DFT results

ordered Zr₂Si₀.₂₅Ge₀.₇₅ (P422) by MACE-MPA-0 (machine-learned potential) → transverse speed of sound in a polycrystal 3.330 km/s, elastic Debye temperature 405.0 K
MoC (Cmcm), under 12 GPa by HSE06 hybrid DFT → theoretical band gap 0.00 eV; vs lab value: MoC (phase not stated) at ambient pressure: band gap 0 eV (a metal, no gap)
TiRhPtAl (I-4m2), on the lattice of TiCoPtAl by HSE06 hybrid DFT → theoretical band gap 0.00 eV
Ta₄C₂PS (P6̄m2), same cell size and shape as V₄C₂PS by DFT (PBEsol) → resistivity from phonons at 300 K (in the basal plane) 14.26 μΩ cm, resistivity from phonons at 300 K (along c) 14.31 μΩ cm, electron-phonon coupling constant λ 0.605, electrons' mean free path at 300 K 6.911 nm
Si2Te3S (Cm) by r2SCAN+D4 → mean electron mass 0.55 m_e
HIrS2 (P3m1) by evGW0@r2SCAN → theoretical band gap 2.56 eV
Tl₃H₂F (I4/mmm), same cell size and shape as K₃H₂F by SevenNet-0 (machine-learned potential) → lowest optical phonon at the zone centre (negative if imaginary) -191.9 cm⁻¹
cubic perovskite SrFeO₃, ε_biax = -3% in the (110) plane by rVV10 → net moment 0.68 μB/atom; vs lab value: unstrained SrFeO3 (Pm-3m): saturation moment per atom 0.7 μB (in a saturating field, 4 K, pulsed-field magnetization along [111])
Sn₃CSi₂ (Imm2) by HSE06 hybrid DFT → density of states within about 0.2 eV of the Fermi level 0.223 states/eV per atom
Cu₂InGaSe₂O₂ (Fmm2) by DFT (PBEsol) → energy of formation -0.65 eV/atom
ordered Sn₀.₁₂₅Si₀.₈₇₅ (R3), ε_biax = +3% in the (0001) plane by r2SCAN meta-GGA → strain normal to the (0001) plane -1.915 %
RhNi₂Mg₃ (P4/mmm) by r2SCAN meta-GGA → volume 14.1 Å³/atom
TlCu₂Bi (Pmmn) by DFT (PBEsol) → bulk modulus 77 GPa
CrNi₄ (I4/m) by PET-OMat-S (machine-learned potential) → volume 10.8 Å³/atom
YGaCO (R3̄m), -3% axial strain in the [11̄00] direction by HSE06 hybrid DFT → theoretical band gap 1.33 eV
Na₂MgSnBr₆ (R3) by MACE-MPA-0 (machine-learned potential) → elastic constant C44 10.32 GPa, Poisson's ratio (Hill average) 0.319, longitudinal speed of sound in a polycrystal 3.095 km/s, transverse speed of sound in a polycrystal 1.595 km/s, elastic Debye temperature 169.3 K
SnPtTe4 (P2/m) by DFT (PBEsol) (remark: without LO-TO splitting) → top optical phonon 172 cm-1
CdAlSbSe (R3m) by r2SCAN meta-GGA → hole mass (harmonic mean over directions) 0.209 m_e
ordered Zr₀.₅Ti₀.₅Si (P2₁/m) by DFT (PBEsol) → phonon-limited resistivity at 300 K 21.0 μΩ cm
BaAu₂ZnGa (I4̄m2) by vdW-DF-cx → volume 22.3 Å³/atom
Zr₂VGa₃ (R3̄m) by AM05 → density of states within about 0.2 eV of the Fermi level 0.902 states/eV per atom, spin polarisation near the Fermi level -1.92 %, largest spin moment on one atom 0.181 μB
BaSiP₂O₈ (C2/m) by optB86b-vdW → mean electron mass 0.52 m_e
GaNbF₆ (Fm3̄m) by HSE06 hybrid DFT → volume 23.6 Å³/atom
CsAgH4N2 (Pm) by rMS-RPBEl → hole mass (harmonic mean over directions) 2.958 m_e